Simulation summary

[PET-OMat-S (machine-learned potential)] CrTiNbN3 (space group P-3m1), P-3m1 order with 0% unlike pairs: formation energy per atom = -1.04 eV atom⁻¹
[HSE06@PBE] MgCd2PbO4 (space group Amm2, No. 38): calculated Eg (direct) = 2.527 eV
[GGA-PBEsol] GeSiO4 (space group P21212): lowest zone-center optical phonon frequency (negative if imaginary) = 234.0 1/cm, average high-frequency dielectric constant = 3.969, long-wavelength refractive index n∞ averaged over polarisation directions = 1.992
[PET-OMAD-S (machine-learned potential)] Bi2Al4O9 (space group Pbam, No. 55): average volume per atom = 11.9 Å³/atom [lab value: volume 11.87 Å³/atom (diffraction)]
[GGA-PBEsol] Ga3P2As (space group P3m1, No. 156): lowest zone-center optical phonon frequency (negative if imaginary) = 61.34 1/cm
[DFT-LDA] ordered Ta0.5Nb0.5Co3 (space group P4/mmm, No. 123): lowest zone-center optical phonon frequency (negative if imaginary) = 139.8 1/cm
[PET-MAD-S 1.6 (machine-learned potential)] Ge2C3 (space group R-3m): average volume per atom = 10.8 Å³/atom
[WC] sodium niobium oxide (space group R3c, No. 161), biaxial ε∥ = +0.8%, (0001) plane: energy difference ΔE with respect to the unstrained lattice = 1.140 meV per atom, mean biaxial stress (tension positive) = 1.873 GPa
[GW (G₀W₀@PBE)] BTO (space group Amm2, No. 38), biaxial ε∥ = -0.8%, (001) plane (remark: doubtful: the step to a band edge, which was taken from another method's bands, may not hold here): calculated E_gap = 3.71 eV [lab value: unstrained BaTiO3 (P4mm): band gap 3.2 eV]
[PBE+D3(BJ)] ScVAs3I3 (space group Pm, No. 6), biaxial ε∥ = -2.4%, (001) plane: average volume per atom = 26.9 Å³/atom
[GGA-PBE] Cd7ZnS4Te4 (space group R3m, No. 160), ε_[0001] = +3%, uniaxial: average volume per atom = 29.9 Å³/atom
[GGA-PBE] LiPSe2 (space group C2/m, No. 12): formation energy per atom = -0.50 eV atom⁻¹
[WC] cobalt manganite (space group Fd-3m, No. 227) (remark: not the ground state): magnetic moment = 1.00 μB per atom [lab value: CoMn2O4 (spinel): saturation moment per atom 0.014 μB (4 K)]
[GGA-PBE] Cu2GaAlO4 (space group P2/m) (remark: doubtful): harmonic mean of the directional hole effective masses = 1.125 m_0
[r2SCAN meta-GGA] LuYNi4Si4 (space group C2/m, No. 12), biaxial ε∥ = +1.5%, (001) plane: density of states within about 0.2 eV of the Fermi energy = 0.592 states/eV per atom
[GGA-PBE] thallium(I) chloride (space group Fm-3m, No. 225), ε_[001] = +1.5%, uniaxial: average volume per atom = 35.0 Å³/atom [lab value: unstrained TlCl (Pm-3m): volume 29.68 Å³/atom (diffraction)]
[DFT-LDA] vacancy-ordered double perovskite cesium tin(IV) chloride: shear modulus (VRH average) = 10.70 GPa, VRH Young's modulus = 27.45 GPa, elastic stiffness constant C11 = 30.79 GPa, elastic stiffness constant C12 = 16.10 GPa, elastic stiffness constant C44 = 13.78 GPa
[r2SCAN meta-GGA] TaNbC2 (space group Imma) (remark: doubtful): density of states within about 0.4 eV of the Fermi energy = 0.324 states/eV per atom
[PET-OMAD-S (machine-learned potential)] Zn4SSe2Te (space group I-4, No. 82): average volume per atom = 22.8 Å³/atom
[GGA-PBEsol] ordered Ga0.5Al0.5P (space group R3m, No. 160) (remark: without LO-TO splitting): top zone-centre optical mode = 448 1/cm
[rigid-ion Morse (force field)] ilmenite-type magnesium metastannate, uniaxial strain ∥ [0001]: +1.5%, transverse dimensions constant: energy difference ΔE with respect to the unstrained lattice = 1.773 meV per atom, tension-positive uniaxial stress = 3.250 GPa
[PW91] Cu3TeS3Cl (space group R3m, No. 160) (remark: doubtful): harmonic mean of the directional hole effective masses = 0.947 m_0
[r2SCAN meta-GGA] CaZn3O4 (space group I-42m, No. 121): conduction-band effective mass = 0.28 m_0
[MACE-MPA-0 (machine-learned potential)] MgAgAs-type ErNiSb: average volume per atom = 21.1 Å³/atom [lab value: volume 20.55 Å³/atom (diffraction)]
[GGA-PBEsol] MoAg (space group Cmmm, No. 65): average volume per atom = 15.8 Å³/atom
[DFT-LDA] LuZn3PAs2 (space group P-6m2, No. 187): conduction-band effective mass = 0.09 m_0
[GGA-PBEsol] Na6S5O (space group P31m, No. 157) (remark: without LO-TO splitting): top zone-centre optical mode = 675 1/cm
[GGA-PBE] Fe3Co3S8 (space group R-3m, No. 166), biaxial ε∥ = +1.5%, (0001) plane: ε⊥ (normal to the (0001) plane) = -1.333 %
[GGA-PBE] NaCuSc2Te4 (space group P4/mmm, No. 123): average volume per atom = 25.9 Å³/atom
[SevenNet-l3i5 (machine-learned potential)] RuSTe (space group Cm, No. 8): bulk modulus = 82 GPa
[WC] In5AlN6 (space group P-4m2) (remark: doubtful: it includes the strain energy of another functional's geometry): formation energy per atom = -0.34 eV atom⁻¹
[GGA-PBEsol] KLaCrO4 (space group I4mm): calculated E_gap = 0.00 eV